crystal; space group; system; method; remark; conduction-band effective mass [m0]; lab value
rocksalt BaTe; -; +0.75% uniaxial strain along [110]; DFT (LDA); doubtful; 0.29; -
Mg2SiO4; Fd-3m; +0.8% uniaxial strain along [001]; LAK; -; 0.40; -
vacancy-ordered double perovskite Cs2SnCl6; Fm-3m; +1% biaxial strain in the (001) plane, other dimensions held; GLLB-SC; -; 0.75; -
LiF; #225; -; rSCAN; -; 0.88; -
rocksalt CaO; -; at 8 GPa; DFT-r2SCAN; -; 0.54; CaO (phase not stated) at ambient pressure: electron mass = 0.68 m_e (700 to 800 K, polaron, Hall mobility)
ZnAlInSe4; #82; -; rev-vdW-DF2; -; 0.14; -
Li3As; #225; -; revPBE+D3(BJ)+SOC; -; 0.43; -
wurtzite BN; -; at 5 GPa; DFT-PBEsol; -; 0.41; -
akimotoite (MgSiO3); #148; at 12 GPa; BLYP; -; 0.42; -
Rb2AgBiCl6; #225; -; DFT-PBEsol; -; 0.37; -
frankdicksonite (BaF2); -; +3% uniaxial strain along [110]; DFT (LDA); -; 0.48; -
SrCaZnN2; #63; -; optB88-vdW; doubtful; 0.37; -
nitratine (NaNO3); -; -; GLLB-SC; -; 2.48; -
InAl3P4; R3m; on the lattice of InAl3As4; DFT-PBEsol; doubtful; 0.12; -
zinc-blende CdSe; F-43m; -0.5% biaxial strain in the (001) plane; RPBE; -; 0.06; CdSe (F-43m): electron mass = 0.119 m_e (film, doped, 10.5 nm, 4.2 K, cyclotron resonance)
zincblende ZnS; #216; -; AM05; -; 0.17; electron mass = 0.34 m_e (cubic)
cubic Rb2S; -; +0.75% uniaxial strain along [001]; DFT-PBE; -; 0.34; -
ScInN2; P4/nmm; -; DFT-r2SCAN; -; 0.35; -
Cd2ZnSe3; #119; -; mBJ; -; 0.18; -
rocksalt SrTe; #225; -; GLLB-SC; -; 0.36; -
B1 RbI; -; at 2 GPa; DFT (LDA); -; 0.28; RbI (Fm-3m) at ambient pressure: electron mass = 0.72 m_e (polaron mass, low temperature, cyclotron resonance)
RbICl2; R-3m; on the lattice of CsICl2; DFT-r2SCAN; -; 1.09; -
zincblende BAs; -; at 5 GPa; revPBE; -; 0.29; -
tetragonal PbTiO3; -; at 5 GPa; DFT-PBEsol; doubtful; 0.71; -